## calcite-type AlBO3
hybrid DFT (HSE06) results
cell volume per atom: 8 Å^3/atom
experiment: volume = 7.91 Å³/atom (diffraction)

## Th3B2C3 (P2/m, no. 10)
r2SCAN+rVV10 results
cell volume per atom: 16 Å^3/atom

## Ac2PtTl4In4 (P4/mmm, no. 123)
DFT (r2SCAN) results
cell volume per atom: 28 Å^3/atom

## LiTi2Al5 (P4/mmm)
DFT (r2SCAN) results
cell volume per atom: 15 Å^3/atom

## Mg2Pt3O8 (P63mc, no. 186)
DFT (r2SCAN) results
cell volume per atom: 11 Å^3/atom

## LiBH4 (F-43m, no. 216)
r2SCAN+rVV10 results
cell volume per atom: 8 Å^3/atom

## K2AuAs (Cmcm, no. 63)
DFT (r2SCAN) results
cell volume per atom: 30 Å^3/atom

## Sr4SnO6 (R-3c, no. 167)
DFT (r2SCAN) results
cell volume per atom: 15 Å^3/atom

## Lu2O2S (P-3m1, no. 164)
rev-vdW-DF2 results
cell volume per atom: 15 Å^3/atom

## CaInAl (Pnma)
DFT (r2SCAN) results
cell volume per atom: 25 Å^3/atom

## BaGaH5 (R32)
DFT-PBE results
cell volume per atom: 13 Å^3/atom

## ordered Sn0.5Ge0.5ClF (P21, no. 4)
r2SCAN+rVV10 results
cell volume per atom: 21 Å^3/atom